Calculated properties

Co3TaTi2 in Cm, monoclinic | DFT-r2SCAN | density of states within about 0.4 eV of the Fermi level 0.877 states/eV per atom
NiFe in P4/nmm, +2% biaxial strain in the (110) plane | WC | density of states within about 0.2 eV of the Fermi level 0.946 states/eV per atom | mean Fermi velocity 3.001 10⁵ m/s | spin polarisation near the Fermi level -41.29 % | largest spin moment on one atom 2.541 μB [measured: unstrained Fe0.5Ni0.5 (alloy, Fm-3m): ordered moment 2.54 μB (single crystal, for Fe, 300 K, disordered, neutron scattering)]
HfSi6W2 in C2/m, monoclinic | PET-OMat-S (machine-learned potential) | shear modulus (Hill average) 127.7 GPa | Young's modulus (Hill average) 307.4 GPa | Poisson's ratio (Hill average) 0.204 | longitudinal speed of sound in a polycrystal 6.148 km/s | transverse speed of sound in a polycrystal 3.750 km/s | elastic Debye temperature 505.4 K
HfMo3N4 in P-3m1 | TPSS | density of states within about 0.2 eV of the Fermi level 0.368 states/eV per atom
C2SiW in P6_3mc, hexagonal | DFT-r2SCAN (remark: doubtful: it includes the strain energy of another functional's geometry) | formation energy 0.26 eV per atom
In2O5Zn2 in P6_3/mmc, hexagonal, biaxial ε∥ = +1%, (0001) plane | DFT-PBEsol | energy relative to the unstrained cell 2.151 meV/atom | mean in-plane stress, positive in tension 2.833 GPa
Ta2I2F11 in C2 | rev-vdW-DF2 | volume 18.3 Å³ per atom
D03 TaW3 | DFT-PBE | formation energy -0.09 eV per atom
O6PbSr2Ti in P4mm, tetragonal | rSCAN (remark: doubtful: it includes the strain energy of another functional's geometry) | energy relative to the P4/mmm structure -13.59 meV/atom
SZn in P6_3mc, hexagonal | GLLB-SC | mean electron effective mass 0.21 electron masses [measured: SZn (F-43m): electron mass 0.2 m_e (infrared cyclotron resonance in pulsed fields)]
GaN6Sc5 in P-6m2, hexagonal | DFT-PBEsol | transverse speed of sound in a polycrystal 4.133 km/s | elastic Debye temperature 588.4 K
Cd3HgS4 in P3m1, -1% uniaxial strain along [11-20] | Stillinger-Weber (force field) | energy relative to the unstrained cell 0.748 meV/atom | uniaxial stress, positive in tension -0.967 GPa
CoCdZn4O6 in R3 | DFT (LDA) | volume 12.0 Å³ per atom
Cd3MgO6Zn2 in Cm, monoclinic, biaxial ε∥ = +0.8%, (001) plane | PBE+D3(BJ) | computed band gap 0.38 eV
Hf2ZrWC4 in C2/m | PET-OMat-S (machine-learned potential) | volume 12.0 Å³ per atom
ZrTiGe2Si2 in C2, +1% biaxial strain in the (001) plane | LDA (VWN) | density of states within about 0.2 eV of the Fermi level 0.365 states/eV per atom
α-quartz O2Si | DFT (LDA) | shear modulus (Hill average) 41.75 GPa | Young's modulus (Hill average) 97.93 GPa | elastic constant C11 88.35 GPa | elastic constant C12 24.80 GPa | elastic constant C13 25.58 GPa [measured: shear modulus 44.3 GPa (295 K, Voigt-Reuss-Hill average of measured elastic constants), Young's modulus 95.6 GPa (single crystal, Hill average of measured single-crystal constants), C11 86.74 GPa (alpha quartz, single crystal), C12 6.99 GPa (α-quartz, single crystal, 298 K), C13 11.66 GPa (α-quartz, single crystal, 298 K, isothermal, constant electric field)]
La2BiAlO6 in I4/m | BLYP | mean electron effective mass 1.00 electron masses
N5VW4 in I4/m, tetragonal, at p = 3 GPa | DFT-PBEsol | volume 9.8 Å³ per atom
Rb2KVF6 in Fm-3m, -2.4% uniaxial strain along [111] | DFT-PBEsol | volume 17.2 Å³ per atom [measured: unstrained Rb2KVF6 (Fm-3m): volume 17.36 Å³/atom (diffraction)]
CdHfO3 in Cm, monoclinic | RPBE (remark: doubtful: it includes the strain energy of another functional's geometry) | formation energy -2.27 eV per atom
Mo3S8W in Imm2, orthorhombic, biaxial ε∥ = +1.6%, (010) plane | PBE+D3(BJ) | lattice constant a 3.200 Å | lattice constant b 24.04 Å | lattice constant c 5.543 Å | density 5.671 g/cm³ | mean distance to the nearest neighbour 2.411 Å | shortest distance from S to its first shell of neighbours 2.408 Å
PbS2Sn in Pmc2_1, orthorhombic | vdW-DF-cx | volume 25.2 Å³ per atom
CLaRe2Si in Cmcm, orthorhombic | r2SCAN+rVV10 | density of states within about 0.2 eV of the Fermi level 0.470 states/eV per atom
Ni3Pb2Pt3 in P-4m2, tetragonal | vdW-DF-C09 | volume 15.4 Å³ per atom
HfS2, free-standing 2D crystal | DFT-PBEsol | ionization potential 6.43 eV
AlGa2Sb3 in P3m1, trigonal, biaxial ε∥ = +1%, (10-10) plane | DFT-PBEsol | lowest optical phonon at the zone centre (negative if imaginary) 28.14 cm⁻¹
hexagonal-diamond Ge, (10-10) in-plane biaxial strain of -2.4%, no out-of-plane cell relaxation | DFT-PBEsol | mean distance to the nearest neighbour 2.418 Å | shortest distance from Ge to its first shell of neighbours 2.418 Å | longest distance from Ge to its first shell of neighbours 2.430 Å
Ge4Si4Ti3Zr in C2, monoclinic, +1% uniaxial strain parallel to [001] | r2SCAN+rVV10 | computed band gap 0.00 eV
HfO6Pb2Ti in P4/mmm, tetragonal | HSE03 | computed band gap 2.61 eV
Be3Mg in P-6m2, hexagonal | DFT-PBEsol | lowest optical phonon at the zone centre (negative if imaginary) 184.6 cm⁻¹
AlGaN4Sc2 in R3m, rhombohedral | DFT-PBE | lowest optical phonon at the zone centre (negative if imaginary) 105.9 cm⁻¹ | mean electronic relative permittivity 9.087 | long-wavelength refractive index (mean over directions) 3.014